First-principles data

Calculations on NpAu2Ge2 [I4/mmm, #139] (uniaxial strain ε = +0.75% along [100]) with HLE17 (remark: not the ground state; doubtful: the cells may be in different spin or electronic states, so their differences needn't come from the stated change) yield a density of states within about 0.2 eV of the Fermi energy of 0.807 states/eV per atom, a spin polarization around the Fermi energy of 64.74 % and a largest atomic spin magnetic moment of 4.400 μ_B.
Calculations on YAl2Ga6 [P6/mmm, #191] with PBEsol yield a computed band gap of 0.0 eV.
With PBEsol, we obtain for Co2NiCu3Sn2 [Pm, #6] (uniaxially strained by +1% along [001], zero transverse strain) a density of states within about 0.2 eV of the Fermi energy of 0.765 states/eV per atom, a spin polarization around the Fermi energy of -38.28 %, a largest atomic spin magnetic moment of 1.054 μ_B, an elastic strain energy of 0.809 meV/atom and an applied uniaxial stress (σ > 0 for tension) of 2.146 GPa.
With r²SCAN+D3(BJ), we obtain for CH4N2Te [Pnma, #62] a CBM effective mass of 1.10 m_0.
Calculations on AgCu [R-3m] (+1.5% uniaxial strain along [0001]) with r²SCAN yield an average transverse strain of -0.402 %.
Calculations on He [Fm-3m] with HSE06+BSE yield a ground-state direct-exciton binding energy of 5.628 eV, a first bright exciton energy EX of 15.33 eV and an index of refraction n at a wavelength of 589 nm accounting for electron-hole attraction of 1.145.
Calculations on SrIrRhO6 [P312] with TASK yield a net magnetic moment μ of 0.2 Bohr magnetons per atom.
Calculations on Li2AgAuP4 [P1, #1] with HSE06 yield a computed lowest direct bandgap of 1.102 eV.
Calculations on MgPd5Cd2 [I4/mmm] (on the lattice of MgPd5Zn2) with PBEsol yield a stiffness matrix element C33 of 246.6 GPa, a stiffness matrix element C44 of 134.0 GPa, a ν (Hill average) of 0.374, a polycrystalline P-wave velocity of 5.244 km/s, a polycrystalline transverse sound velocity of 2.353 km/s and an elastic-constant Debye temperature TD of 325.3 K.
Calculations on TiNbN2 [P4/mmm, #123] ((001) in-plane biaxial strain of -0.8%) with LAK yield a density of states within about 0.2 eV of the Fermi energy of 0.456 states/eV per atom and an average Fermi velocity of 7.931 10⁵ m/s.
Calculations on Cr5Se4 [I4/m] with LDA (remark: doubtful: the average over energy may be far from the value at the Fermi level itself, and can even change the other way) yield a density of states within about 0.2 eV of the Fermi energy of 0.861 states/eV per atom.
Calculations on VHf2TaSi4 [Pmmm, #47] (at p = 12 GPa) with r²SCAN+rVV10 yield a density of states within about 0.2 eV of the Fermi energy of 0.416 states/eV per atom.
Calculations on TiMo3 [Fm-3m] with r²SCAN yield a mean atomic volume of 16 Å³/atom.
With PET-OMat-S (machine-learned potential), we obtain for CuFe2CoNi [P4mm, #99] a bulk modulus B0 of 148 GPa.
Calculations on PSF3 [Pmn21, #31] (at p = 8 GPa) with r²SCAN+D3(BJ) yield a mean atomic volume of 13 Å³/atom.
Calculations on YB12 [Fm-3m, #225] with PET-MAD-S 1.6 (machine-learned potential) yield a mean atomic volume of 8 Å³/atom. When YB12 (Fm-3m) is measured, the volume is 8.11 Å³/atom (diffraction).
With HISS, we obtain for Cu6InSn [P-6m2, #187] a computed band gap of 0.0 eV.
Calculations on B2PSb [P3m1, #156] with HSE06 yield a computed lowest direct bandgap of 1.311 eV.
With LMBJ, we obtain for CaN6 [Fddd, #70] ((100) in-plane biaxial strain of -3.6%) a CBM effective mass of 1.06 m_0.
Calculations on PbHgTe2 [C2/m] (R-3m order) with OFR2 yield a density of states within about 0.4 eV of the Fermi energy of 0.339 states/eV per atom.
With LDA, we obtain for BeTe [F-43m, #216] (uniaxial strain ε = -1.2% along [110]) a CBM effective mass of 0.34 m_0.
With PBEsol, we obtain for HfMnRhCo [F-43m, #216] a density of states within about 0.2 eV of the Fermi energy of 0.531 states/eV per atom, an average Fermi velocity of 3.112 10⁵ m/s, a spin polarization around the Fermi energy of 3.40 %, a GH of 60.18 GPa, a VRH-averaged elastic modulus E of 162.9 GPa and a stiffness matrix element C11 of 228.3 GPa.
With r²SCAN+D3(BJ), we obtain for C18H14N2O2Te2 [P21/c, #14] a mean atomic volume of 11 Å³/atom.
Calculations on Cd2ZnSSe2 [Cmc21, #36] (uniaxially strained by +2.4% along [100], zero transverse strain) with r²SCAN50 yield a computed lowest direct bandgap of 4.432 eV.
With HSE06, we obtain for Ba4AsTe2Br [I4/mmm, #139] (at the lattice parameters of Ba4SbTe2Br) a bulk modulus B0 of 24 GPa.
Calculations on FeO2Br [C2/m] with PBEsol+DMFT yield a maximum long-time d-shell magnetic moment in the paramagnetic phase of 4.771 μ_B and a largest equal-time local magnetic moment of any d shell of 4.793 μ_B.
Calculations on Cd2SeO [P-4m2, #115] with PBEsol yield a GH of 13.73 GPa, a VRH-averaged elastic modulus E of 38.66 GPa, a stiffness matrix element C11 of 107.9 GPa, a stiffness matrix element C12 of 75.66 GPa, a stiffness matrix element C13 of 63.60 GPa and a stiffness matrix element C33 of 63.76 GPa.
Calculations on Zr2B3 [Cmcm] (+1% uniaxial strain along [001]) with HISS yield a computed band gap of 0.0 eV.
Calculations on LaCoH6 [R-3m, #166] with r²SCANh yield a mean atomic volume of 8 Å³/atom.
Calculations on ZnWN2 [P63/mmc] with r²SCAN+SOC yield a mean atomic volume of 10 Å³/atom.
Calculations on BaCrPO6 [P312, #149] (at the lattice parameters of BaMoPO6) with vdW-DF-cx yield a net magnetic moment μ of 0.1 Bohr magnetons per atom.
With r²SCAN+D3(BJ), we obtain for BaSb2Nb2O9 [I4/mmm] a ΔHf of -2.5 eV per atom.